DFT results

HSb₂Ti₆ in P-4m2
functional: DFT (r2SCAN)
volume: 16.0 Å³ per atom

Mg₃Y₅ in P4/mmm
functional: DFT-PBE
volume: 28.9 Å³ per atom

Al₂P₂Sr in P6₃/mmc
functional: DFT (r2SCAN)
volume: 22.8 Å³ per atom

Cs₂NiP₂ in Cmcm
functional: DFT (r2SCAN)
volume: 30.1 Å³ per atom

MoPO4 in Amm2
functional: DFT-PBE
volume: 11.3 Å³ per atom

CrO₃Sr₂ in Immm
functional: DFT-PBE
volume: 15.0 Å³ per atom

Ba4Mn2Nb2O11 in I4/mmm
functional: DFT-PBEsol
volume: 14.1 Å³ per atom

Al₂Cs₂O₇Sb₂ in P-3m1
functional: DFT (r2SCAN)
volume: 18.8 Å³ per atom

K₂S₂Sn in P2₁/m
functional: r²SCAN+rVV10
volume: 34.5 Å³ per atom

AsP₂Y₄ in C2/c
functional: DFT (r2SCAN)
volume: 25.9 Å³ per atom

SrEuZr2O6 in Cmmm
functional: DFT (r2SCAN)
volume: 13.9 Å³ per atom

As₄OsTh₅ in P4/nmm
functional: DFT (r2SCAN)
volume: 26.9 Å³ per atom

Al₂KPt₂ in I4/mmm
functional: DFT (r2SCAN)
volume: 19.8 Å³ per atom

potassium azide (KN₃) in C2/m
functional: DFT (r2SCAN)
volume: 16.7 Å³ per atom
measured: KN3 (I4/mcm): volume = 16.62 Å³/atom (diffraction)

HgCH3Cl in P21/m
functional: r²SCAN+D4
volume: 16.2 Å³ per atom

B₉Ga₄N₉S₄ in P3m1
functional: r²SCAN+rVV10
volume: 13.4 Å³ per atom